Simulation summary

antifluorite Be$_{2}$Si by r2SCAN => spin polarization P of the electric current (P < 0 for minority spin) 0.00 %, smallest unscreened plasma frequency for any polarisation direction 3.18 eV, free-carrier plasma frequency along the direction where it is highest 3.18 eV, ρλ figure of merit 32.9 10⁻¹⁶ Ω m², best-axis ρλ product 32.9 10⁻¹⁶ Ω m², ρ × λ (worst-case axis) 32.9 10⁻¹⁶ Ω m²
Cu3TiTa3O11 in P6322 by r2SCAN+U => volume 11.5 Å3/atom
Pd$_{4}$Li$_{2}$As in No. 123 by r2SCAN => 300 K resistivity of 8-nm-wide square nanowires calculated with the r²SCAN functional 41.7 μΩ cm
Al$_{5}$GaMgSc in No. 123, spin-orbit: if heavy by r2SCAN => electrical resistivity due to phonon scattering at 300 K in the direction of highest conductivity (r²SCAN plus any spin-orbit coupling correction) 8.87 μΩ cm, ρ$_{max}$/ρ$_{min}$ over directions (r2SCAN, SOC-corrected where applicable) 1.09, phonon-limited resistivity at 77 K from the Ziman formula (r2SCAN, including any spin-orbit correction) 1.00 μΩ cm, r2SCAN phonon-limited temperature coefficient of resistivity α at 300 K with any correction for spin-orbit coupling 0.387 % per K, τ$_{Drude}$ (300 K, r2SCAN, SOC-corrected where applicable) 13.4 fs, plasma energy ħω_p calculated with r2SCAN, including any SOC shift 6.32 eV
Pd$_{6}$TeS$_{8}$ (331) surface in No. 225 by r2SCAN+rVV10 => specific surface energy 0.71 J m-2
CaLiBr$_{5}$ in No. 62 by r2SCAN, of the electrons alone, at long wavelengths => refractive index (RI) 2.026, birefringence 0.934
Sn$_{3}$GeTe$_{4}$ in No. 160 by r2SCAN+rVV10 => ΔE$_{f}$ -0.21 eV atom⁻¹
TlAsO$_{3}$ in No. 14 by r2SCAN => volume 17.8 Å3/atom
BN (boron nitride) in No. 136 by a learned potential, quasi-harmonic to first order, on a structure that the potential relaxed and DFT didn't => MLIP-predicted c-axis CTE at 300 K -1.6 10⁻⁶/K; vs expt.: BN (hexagonal layered (h-BN), P63/mmc): linear thermal expansion coefficient 38 10⁻⁶/K (along c, 300 K, synchrotron x-ray diffraction)
Al$_{5}$GaSc$_{2}$ in No. 123 by r2SCAN+rVV10 => ΔE$_{f}$ -0.49 eV atom⁻¹
ZnIn$_{2}$S$_{4}$ (zinc indium sulfide) in No. 160 by r2SCAN+rVV10 => ΔE$_{f}$ -0.76 eV atom⁻¹
C$_{12}$H$_{10}$ (biphenyl) in No. 14, (20-1) facet by r2SCAN+rVV10 => specific surface energy 0.13 J m-2
Mn$_{2}$GeAs$_{3}$ in No. 44 by r2SCAN => α$_{V}$/3 at 300 K (r2SCAN, full QHA) 2.9 10⁻⁶/K, fraction of the positive contribution to thermal expansion canceled by modes with negative Grüneisen parameters at 300 K (r2SCAN) 66 %
MoBSe$_{3}$ in No. 164 by r2SCAN+rVV10 => B$_{0}$ 50 GPa
In$_{3}$ScS$_{6}$ in No. 163 by r2SCAN => shear modulus of elasticity 9 GPa, elastic modulus 23 GPa
Be$_{4}$ZnTe$_{5}$ in No. 160 by r2SCAN+rVV10 => volumetric mass density 5.22 g/cm^3, decomposition energy (negative if stable) 18 meV per atom, cohesive energy of the solid 3.43 eV atom⁻¹
CaP4 in P21/c by HSE06 => computed band gap 1.09 eV
MoV$_{2}$Si (101) surface in No. 131 by r2SCAN => specific surface energy 2.86 J m-2
Cd$_{2}$AgTe$_{2}$I in No. 36 by r2SCAN with the gap of HSE06, with independent particles => film k at 248 nm 1.54, real part of the film's complex refractive index at 248 nm 2.31
L12 InMg$_{3}$ in No. 221 by r2SCAN => volumetric mass density 3.51 g/cm^3, decomposition energy (negative if stable) -7 meV per atom, cohesive energy of the solid 1.99 eV atom⁻¹, total density of states (TDOS) at E$_{F}$ 0.37 per eV per atom
RuCo$_{3}$Re$_{4}$ in No. 187 by r2SCAN => shear modulus of elasticity 134 GPa, elastic modulus 349 GPa
BaSr$_{2}$As$_{2}$O$_{8}$ in No. 166 by r2SCAN => ΔE$_{f}$ -2.51 eV atom⁻¹
CoCaN in No. 131 by Boltzmann equation in r2SCAN (remark: without scattering by spins) => ratio of κ$_{L}$ in the most conductive direction to that in the least conductive at 300 K (Boltzmann transport, r²SCAN) 3.91, lattice thermal conductivity along the least conductive direction at 300 K (BTE, r2SCAN) 7.47 W/(m·K), average lattice thermal conductivity at 300 K from the Boltzmann transport equation with r2SCAN 21.95 W/(m·K)
V$_{3}$Nb$_{5}$Ba$_{2}$O$_{12}$ in No. 65 by G₀W₀@r2SCAN => band narrowing at E$_{F}$ from r2SCAN to G0W0 -4 %, occupied band width W$_{occ}$ (G0W0 starting from r²SCAN) 8.61 eV, Z(E$_{F}$) from r2SCAN-based G0W0 0.61